DFT results

formula	space group	method	volume [Å³/atom]	experiment
GeSi5	C2/m	DFT-PBEsol	20	-
ordered Hf0.5Zr0.5S2	P2/m	PET-MAD-S 1.6+D3(BJ) (machine-learned potential)	23	-
AgRu	R-3m	AM05	15	-
Cd4AgCu7	Amm2	PBE+D4	15	-
ScInCu2O4	P-3m1	MACE-MPA-0 (machine-learned potential)	14	-
Li2BaMgP2O8	P-3	DFT-PBEsol	11	-
ordered FeTe1.75S0.25	R3	PET-OMat-S (machine-learned potential)	20	-
Ca4PSbO	I4mm	DFT (LDA)	22	-
FeMnS2O8	C2/m	MACE-MPA-0 (machine-learned potential)	13	-
ordered Sn0.25Si0.25Ge0.5	P-4m2	DFT-PBE	26	-
low cristobalite (SiO2)	-	DFT-PBEsol	15	volume = 14.27 Å³/atom (diffraction)
NaBi4O6I	P6/mmm	DFT-PBE	27	-
Li4SrPb3N4	I-42m	vdW-DF-C09	17	-
CaCu5-type Ni5La	-	MACE-MPA-0 (machine-learned potential)	14	volume = 14.46 Å³/atom (diffraction)
rock-salt SnSe	-	DFT-r2SCAN	27	volume = 27.27 Å³/atom (diffraction)
Al3Au3Ni2	P4mm	DFT-r2SCAN	15	-